Simulation summary

CaNiSn (P4/nmm), at the lattice parameters of CaNiGe; DFT (PBEsol) (remark: without LO-TO splitting); highest-frequency Γ mode without LO–TO splitting 259 cm-1
Fe3CoS4 (I-42m); GAM; density of states N(E) averaged over approximately EF ± 0.4 eV 0.438 states/eV per atom
MgAgAs-type TiPtGe, -3% isotropic strain within the (110) plane; DSH+SOC; calculated Eg (direct) 2.198 eV
CrCo3 (Pm-3m); OFR2 (remark: doubtful: the cell isn't fully relaxed); atomic volume 10.4 Å³ per atom
KSbO2 (C2/c); r2SCAN meta-GGA; mean O-site bond distance (CN = 2) 2.082 Å
MgLaAg2 (Fm-3m); vdW-DF-cx; atomic volume 23.0 Å³ per atom
L12 Pt3Mg; HISS+SOC; lowest optical phonon frequency at Γ (imaginary shown as negative) 126.0 cm-1
Ga3B4P7 (I-4m2), -1% isotropic strain within the (100) plane; HSE06 hybrid DFT; calculated band gap 0.92 eV
ordered Ga0.25Al0.75P0.75Sb0.25 (Amm2); MACE-MPA-0 (machine-learned potential); Voigt–Reuss–Hill shear modulus 37.55 GPa; VRH Young's modulus 97.17 GPa; Γ-point frequency of the computational cell's topmost phonon branch 407.2 cm-1; Hill-averaged Poisson ratio 0.294; estimated Vickers hardness (empirical correlation) 5.670 GPa; longitudinal sound velocity vl (polycrystalline) 6.208 km/s
Tl2SnZn2Te4 (C2/m); HSE06 hybrid DFT (remark: without LO-TO splitting); highest-frequency Γ mode without LO–TO splitting 179 cm-1
Rh3PtGa2 (P2/m); r2SCAN+SOC; heat of formation -0.50 eV per atom
NiCu (Pm-3m); HSE06 hybrid DFT; heat of formation 0.16 eV per atom
RhNiZn2 (P4/mmm); MACE-MPA-0 (machine-learned potential); bulk elastic modulus 153 GPa
ZrAuRh (I4mm); r2SCAN meta-GGA; ρλ figure of merit for c-axis transport 22.34 10⁻¹⁶ Ω m²
LaPtPdAu (Pmmm); DFT-LDA; density of states N(E) averaged over approximately EF ± 0.2 eV 0.251 states/eV per atom; Fermi-surface average of vF 4.915 10⁵ m/s
CaCu2SiP (I4mm); PET-OMat-S (machine-learned potential); elastic tensor component C44 68.86 GPa; Hill-averaged Poisson ratio 0.243; longitudinal sound velocity vl (polycrystalline) 5.960 km/s; transverse acoustic velocity vT in polycrystalline form 3.474 km/s; θD^el 456.5 K
RbNa4CuO2Se (P4/mmm), at the lattice parameters of KNa4CuO2Se; r2SCAN+D3(BJ) (remark: without LO-TO splitting); highest-frequency Γ mode without LO–TO splitting 715 cm-1
Cs2WO2S2 (C2/c), -2.25% isotropic strain within the (001) plane; r2SCAN meta-GGA; calculated band gap 2.99 eV
V2IrRh5 (I4/mmm); HSE06 hybrid DFT; heat of formation -0.52 eV per atom
Sr2CaZn2P4 (C2/m); DFT (PBEsol); heat of formation -0.90 eV per atom
B19 TiAu (Pmma); r2SCAN+SOC; density of states N(E) averaged over approximately EF ± 0.2 eV 0.762 states/eV per atom; maximum atom-resolved spin moment 0.875 μ_B; maximum absolute m_orb over all atomic sites 0.007 μ_B; vs observed: ordered moment 0.15 μB (orthorhombic Pmma, for Ti, neutron diffraction)
BaScSiF (P4/nmm); PET-MAD-S 1.6 (machine-learned potential); atomic volume 25.5 Å³ per atom
SrS3 (P-421m); WC; directionally averaged hole effective mass (harmonic mean) 1.105 m_0
TaNiB4 (Cmmm); r2SCAN meta-GGA; atomic volume 8.4 Å³ per atom
InSn (P4/mmm), pressurized to 2 GPa; optB88-vdW; lowest optical phonon frequency at Γ (imaginary shown as negative) 23.60 cm-1
RhSn2 (Fm-3m), -2% biaxial strain in the (001) plane; HSE06 hybrid DFT; lowest optical phonon frequency at Γ (imaginary shown as negative) 134.8 cm-1
YLuCo4Ge4 (Cmmm); MS-PBEl (remark: doubtful: it includes the strain energy of another functional's geometry); energy of mixing ΔE_mix (reference states: YCo2Ge2 and LuCo2Ge2, both in space group I4/mmm) 1.646 meV atom⁻¹
NbSi4C5 (I-4); GFN1-xTB (tight binding); elastic tensor component C33 258.2 GPa; elastic tensor component C44 112.7 GPa; Hill-averaged Poisson ratio 0.298; longitudinal sound velocity vl (polycrystalline) 8.890 km/s; transverse acoustic velocity vT in polycrystalline form 4.771 km/s; θD^el 697.2 K
InGaSe2 (R3m); DFT-LDA; heat of formation -0.51 eV per atom
BaYZn (P4/mmm); HSE06 hybrid DFT; density of states N(E) averaged over approximately EF ± 0.2 eV 0.917 states/eV per atom
CdGdPtGe2 (I-4m2); HSE06 hybrid DFT; magnetic moment 1.42 μ_B/atom
Zr2AlB6 (R-3m); LAK; heat of formation -0.63 eV per atom